Calculations on the (100) facet of beta-Ga2O3 in C2/m (thickness t = 17.9 Å) with optB86b-vdW yield an E_vac − E_CBM of 4.91 eV. Measurements on it find an electron affinity of 4 eV (single crystal, (100) face, photoemission spectroscopy).
Calculations on a two-dimensional structure of AsBrZr in P3m1 (2-layer) with DFT (LDA) (remark: doubtful) yield an E_vac − E_CBM of 3.99 eV.
Calculations on a two-dimensional structure of GeSb4SnTe8 with DFT-r2SCAN yield an E_vac − E_CBM of 4.11 eV.
Calculations on the (11-20) facet of HgTe2Zn in R3m (thickness t = 6.8 Å) with DFT-PBE yield an E_vac − E_CBM of 4.10 eV.
Calculations on the (110) surface of rock-salt NaCl in Fm-3m (18.1 Å film) with PBE+rVV10L yield an E_vac − E_CBM of 2.04 eV. Measurements on NaCl (Fm-3m) find an electron affinity of 0.5 eV.
Calculations on the (11-20) facet of AlAs2In4Sb3 in R3m (thickness t = 9.0 Å) with DFT-r2SCAN yield an E_vac − E_CBM of 3.85 eV.
With DFT-PBEsol, we obtain for a (0001) film of Al2O3 (about 9 Å thick, with Ga for the outermost Al) an E_vac − E_CBM of 2.44 eV.
Calculations on the (110) facet of beta-cristobalite O2Si in I-42d (thickness t = 5.3 Å) with r2SCAN+D4 yield an E_vac − E_CBM of 2.89 eV. In experiments on O2Si (amorphous), the electron affinity is 0.9 eV (298 K).